Simulation summary

Formula, Space group, Theory, Remark, Result, experimental value
trigonal WFe2O6, P-31m, DFT (r2SCAN), -, largest atom-resolved magnetic moment 3.85 μ_B; magnetization 0.00 T; ferromagnetic stabilization energy relative to the lowest competing magnetic order -55 meV per magnetic atom, -
tetragonal Mn2VLa, P4/nmm, DFT (r2SCAN), -, largest atom-resolved magnetic moment 3.53 μ_B; magnetization 0.06 T; spin polarization ratio at the Fermi energy (absolute value) 7 %, -
tetragonal OsCrSr2O6, P4/nnc, r2SCAN+U, -, largest atom-resolved magnetic moment 2.26 μ_B; magnetization 0.00 T; ferromagnetic stabilization energy relative to the lowest competing magnetic order -239 meV per magnetic atom, "OsCrSr2O6 (R-3): ordered moment = 2.03 μB (for Cr, give or take 0.3, at 2 K, by neutron diffraction, on a powder); OsCrSr2O6 (R-3): saturation moment per atom = 0.022 μB (polycrystal, 4.5 K, vibrating-sample magnetometry up to 35 T)"
monoclinic FeTlTe2, P2_1/c, r2SCAN+rVV10, -, largest atom-resolved magnetic moment 3.32 μ_B; magnetization 0.00 T; ferromagnetic stabilization energy relative to the lowest competing magnetic order -290 meV per magnetic atom, -
orthorhombic SnMnIr2, Pmmm, DFT (r2SCAN), -, largest atom-resolved magnetic moment 3.85 μ_B; magnetization 0.00 T; spin polarization ratio at the Fermi energy (absolute value) 0.00 %; ferromagnetic stabilization energy relative to the lowest competing magnetic order -113 meV per magnetic atom, -
monoclinic WTiS4, Cm, r2SCAN+rVV10, the magnetic order is undecided, largest atom-resolved magnetic moment 0.25 μ_B; magnetization 0.00 T; spin polarization ratio at the Fermi energy (absolute value) 0.00 %; ferromagnetic stabilization energy relative to the lowest competing magnetic order -1 meV per magnetic atom, -
triclinic VZrTe4, P-1, r2SCAN+rVV10, -, largest atom-resolved magnetic moment 2.26 μ_B; magnetization 0.15 T; spin polarization ratio at the Fermi energy (absolute value) 41 %; ferromagnetic stabilization energy relative to the lowest competing magnetic order 23 meV per magnetic atom, -
tetragonal NbGd2O5, P4/n, DFT (r2SCAN), the magnetic order is undecided, largest atom-resolved magnetic moment 6.83 μ_B; magnetization 0.00 T; ferromagnetic stabilization energy relative to the lowest competing magnetic order -2.8 meV per magnetic atom, -
orthorhombic Ni5Sr10O19, Immm, r2SCAN+U, the magnetic order is undecided, largest atom-resolved magnetic moment 0.92 μ_B; magnetization 0.05 T; spin polarization ratio at the Fermi energy (absolute value) 98 %; ferromagnetic stabilization energy relative to the lowest competing magnetic order 2 meV per magnetic atom, -
trigonal Ga3Fe2, P-3m1, DFT (r2SCAN), the magnetic order is undecided, largest atom-resolved magnetic moment 2.44 μ_B; magnetization 0.00 T; spin polarization ratio at the Fermi energy (absolute value) 0.00 %; ferromagnetic stabilization energy relative to the lowest competing magnetic order -2.4 meV per magnetic atom, -
triclinic CoSbO6P, P1, r2SCAN+U+rVV10, -, largest atom-resolved magnetic moment 2.56 μ_B; magnetization 0.00 T; ferromagnetic stabilization energy relative to the lowest competing magnetic order -0.8 meV per magnetic atom, -
Mn2Au3Sb3, C2/m, r2SCAN+rVV10, -, largest atom-resolved magnetic moment 4.17 μ_B; magnetization 0.00 T; spin polarization ratio at the Fermi energy (absolute value) 0.00 %; ferromagnetic stabilization energy relative to the lowest competing magnetic order -41 meV per magnetic atom, -
monoclinic Ag2VAs2, C2/m, r2SCAN+rVV10, the magnetic order is undecided, largest atom-resolved magnetic moment 0.54 μ_B; magnetization 0.01 T; spin polarization ratio at the Fermi energy (absolute value) 7 %; ferromagnetic stabilization energy relative to the lowest competing magnetic order 0.0 meV per magnetic atom, -
orthorhombic WFeBa3N5, Pnma, DFT (r2SCAN), -, largest atom-resolved magnetic moment 3.09 μ_B; magnetization 0.00 T; ferromagnetic stabilization energy relative to the lowest competing magnetic order -600 meV per magnetic atom, -
MgMnGeTe3, Pmn21, r2SCAN+rVV10, -, largest atom-resolved magnetic moment 4.12 μ_B; magnetization 0.00 T; ferromagnetic stabilization energy relative to the lowest competing magnetic order -426 meV per magnetic atom, -
LaTiRuO6, P312, DFT (r2SCAN), -, largest atom-resolved magnetic moment 1.60 μ_B; magnetization 0.00 T; ferromagnetic stabilization energy relative to the lowest competing magnetic order -8 meV per magnetic atom, -